We ran DFT-r2SCAN on PdAg2O2 (Immm) and found that its formation energy per atom is -0.32 eV/atom.

We ran DFT-r2SCAN on antifluorite Rh2P and found that its volume per atom is 13.9 Å³ per atom. Experiment gives Rh2P (Fm-3m) a volume of 13.85 Å³/atom (diffraction).

When Cu2IrMn3 (C2/m) is calculated with DFT-r2SCAN, the formation energy per atom is -0.17 eV/atom.

When Cu2MoTe5 (P-6m2) is calculated with r2SCAN+rVV10, the volume per atom is 24.6 Å³ per atom.

We ran DFT-r2SCAN on VScSi4 (Amm2) and found that its modulus of rigidity is 91 GPa and its Young's modulus E is 217 GPa.

When VLi3O4 (Pmn2_1) is calculated with DFT-r2SCAN, the ρ is 2.67 g/cm^3 and the ΔE vs. competing phases is -154 meV atom⁻¹.

We ran DFT-r2SCAN on Au17Ag12 (I-43m) and found that its volume per atom is 17.8 Å³ per atom.

We ran the RPA on formation and cohesion (on r2SCAN's orbitals) on Al2S3 (Cc) and found that its E_coh (RPA) is 4.27 eV/atom and its formation energy E_f at the RPA level is -1.34 eV/atom. Experiment gives Al2S3 (P61) a cohesive energy of 4.59 eV per atom (heats of formation) and a formation enthalpy of -172.9 kcal/mol (298 K, combustion microbomb calorimetry).

We ran DFT-PBEsol on TiIr3O8 (P2) and found that its volume per atom is 10.4 Å³ per atom.

We ran DFT-r2SCAN on TcHfSb (I4/mmm) and found that its net spin moment is 0.00 Bohr magnetons per atom.

We ran DFT-r2SCAN on Ti3Fe2N3 (I4/mmm) and found that its ρ is 6.04 g/cm^3, its ΔE vs. competing phases is 59 meV atom⁻¹, its cohesive energy is 6.12 eV/atom and its electronic DOS g(EF) is 0.38 per eV per atom.

When TcFeCa2O6 (R-3) is calculated with r2SCAN+U, the largest local moment is 3.93 μB, the magnetic polarization J is 0.31 T, the absolute DOS spin polarization at EF is 100 % and the energy change from FM to the most stable non-FM ordering is -153.2 meV per magnetic atom.

We ran DFT-r2SCAN on Zr3N4 (C2/m) and found that its modulus of rigidity is 115 GPa and its Young's modulus E is 287 GPa. Experiment gives Zr3N4 (Pnma) a Young's modulus of 171.5 GPa (film, mean of five paired hardness and modulus readings).

We ran DFT-r2SCAN on W2RuSi3 (P21) and found that its net spin moment is 0.00 Bohr magnetons per atom.

We ran r2SCAN+rVV10 on Bi2InCdRb (001) (P2/m) and found that its surface energy σ is 0.37 J/m2.

When WCr3O6 (R3) is calculated with r2SCAN+U, the formation energy per atom is -2.16 eV/atom.

We ran r2SCAN+rVV10 on Sn2PO4 (C2) and found that its volume per atom is 17.2 Å³ per atom.

We ran DFT-HSE06 on B46C13 (P1) and found that its calculated bandgap energy is 3.69 eV.

We ran DFT-r2SCAN on Co2NaS4 (P2/m) and found that its net spin moment is 0.00 Bohr magnetons per atom.

When RhCo2 (Pnma) is calculated with DFT-PBEsol, the ρ is 10.50 g/cm^3, the ΔE vs. competing phases is 58 meV atom⁻¹ and the electronic DOS g(EF) is 1.03 per eV per atom.

We ran r2SCAN+DMFT at 600 K with a fixed double counting on Co7FeLi8Ge8 (P-4m2) (double counting: fixed, bands: r2scan, kelvin: 600) and found that its magnetic-ion PDOS normalized to the total DOS at the poorer DMFT gap edge (0 when the gap is absent or determined by a wide band) is 0.00 %.

We ran r2SCAN+rVV10 on ReCd4Na5O10 (151) (C2/m) and found that its surface energy σ is 0.73 J/m2.

We ran the learned potential PET-OMATPES, at its own relaxed structure and not DFT's on V3Ta7N12 (P-62m) and found that its MLIP-relaxed volume is 10.55 Å³ per atom, its MLFF-predicted E_form after MLFF relaxation is -1.240 eV/atom and its formation energy with respect to competing phases, with relaxations and energies from the same ML interatomic potential is 56 meV atom⁻¹.

When W2SiO6 (Cm) is calculated with r2SCAN+rVV10, the calculated bandgap energy is 1.09 eV.